Task: estimate the PBEsol result for CaLa₂MnO₆ (R-3).
Answer: largest spin moment on one atom 2.685 μB, magnetocrystalline anisotropy (positive for an easy axis) 0.009 meV/atom, magnetocrystalline anisotropy per volume (positive for an easy axis) 0.108 MJ/m³ and orbital moment of the most magnetic element -0.023 μB

Task: estimate the SOGGA11-X result for copper(III) fluoride (C2/m) (+4.5% [010]/[001] shear strain).
Answer: largest spin moment on one atom 1.270 μB

Task: estimate the r²SCAN+rVV10 result for a free-standing 2D crystal of vanadium(III) chloride (remark: doubtful: the cells may be in different spin or electronic states, so their differences needn't come from the stated change).
Answer: largest spin moment on one atom 1.872 μB

Task: estimate the rVV10 result for IrSi₄O₁₀ (P4/ncc) (fixed CoSi₄O₁₀ cell) (remark: doubtful: two programs disagree under rVV10).
Answer: largest spin moment on one atom 1.415 μB

Q: What does HSEsol give for Ag2CoSnS4 (I-4) (-1% biaxial strain in the (001) plane)?
A: The largest spin moment on one atom is 2.502 μB.

Q: What does TASK give for YNi2TaO6 (R3)?
A: The largest spin moment on one atom is 1.637 μB.

Task: estimate the r2SCAN result for Ba₃IrO₆ (C2/m) (ε_biax = +2.4% in the (010) plane, all other strains zero) (remark: doubtful: two programs disagree under PBEsol).
Answer: largest spin moment on one atom 1.655 μB and energy relative to the unstrained cell 11.65 meV/atom

Experiment gives unstrained Ba2LaRuO6 (P-1) an ordered moment of 1.96 μB (powder, for Ru, neutron diffraction).
Task: estimate the HSE06 result for Ba₂LaRuO₆ (R-3) (+1.6% strain along [1-100], no Poisson relaxation).
Answer: largest spin moment on one atom 2.202 μB, energy relative to the unstrained cell 2.008 meV/atom and uniaxial stress, positive in tension 3.020 GPa

Q: What does HSE06 give for CoPtBr₆ (C2/m) (alternating spin-up and spin-down (001) planes)?
A: The largest spin moment on one atom is 2.667 μB.

Task: estimate the r2SCAN result for Ba₂VO₃H (Immm).
Answer: largest spin moment on one atom 1.490 μB

Task: estimate the HSE06 result for GdInSe₂ (R-3m).
Answer: largest spin moment on one atom 6.875 μB

Task: estimate the r2SCAN result for Mo₂WIn₃O₁₂ (C2/m).
Answer: largest spin moment on one atom 0.872 μB

Task: estimate the r²SCAN0 result for Gd₂CN₂O₂ (P-3m1).
Answer: largest spin moment on one atom 6.811 μB

Q: What does PBEsol give for RaMnSeO₆ (P312) (pressurized to 6 GPa)?
A: The largest spin moment on one atom is 2.594 μB.

Q: What does PBEsol+SOC give for Cu₄NpO₅ (I4/m)?
A: The largest spin moment on one atom is 1.667 μB and the largest orbital moment on one atom, in size is 1.179 μB.

Task: estimate the r2SCAN result for CsUAgSe₃ (Cmcm).
Answer: largest spin moment on one atom 2.107 μB